Simulation summary

C7H8Se in P21, #4, under an applied pressure of 0.5 GPa; rVV10; lowest zone-centre optic mode frequency (negative when imaginary): 35.26 cm-1
ZnBr2, sheet; LDA; ionization energy: 7.03 eV
Cr3WTi2C6 in C2/m, #12; PBEsol+DMFT; computed band gap Eg: 0.00 eV
Rh4InAl3 in P4/mmm, #123, -3% biaxial strain parallel to (001); AM05; density of states N(E) averaged over approximately EF ± 0.2 eV: 0.280 states/eV per atom
MgGeZn2O4 in I-42m, #121; PBEsol; E_form: -1.55 eV/atom
NaGaO2 (sodium gallate) in R-3m, #166; r²SCAN; cell volume per atom: 12.3 Å³/atom; vs experiment: NaGaO2 (Pna21): volume = 13.12 Å³/atom (diffraction)
Rh4NiAgAl6 in C2/m, #12; MACE-MPA-0 (machine-learned potential); lowest zone-centre optic mode frequency (negative when imaginary): 84.93 cm-1
Hf2Ir3Ni4 in C2/m, #12; PET-OMat-S (machine-learned potential); cell volume per atom: 14.7 Å³/atom
Ca2MgRh2 in Immm, #71; r²SCAN; incompressibility: 68 GPa
WV3O8 in Cmmm, #65, +2% biaxial strain parallel to (001); PBEsol; cell volume per atom: 10.3 Å³/atom
SrCaPd2CuGe3 in P1, +1% uniaxial strain along [001]; PBEsol+DMFT; largest lasting magnetic moment of any d shell in the paramagnetic regime: 0.025 Bohr magnetons; maximum short-time (τ = 0) d-shell moment: 0.702 Bohr magnetons; mass enhancement m*/m: 1.008
CaCu2O3 in Cmmm, #65; HSE06; density of states N(E) averaged over approximately EF ± 0.2 eV: 0.234 states/eV per atom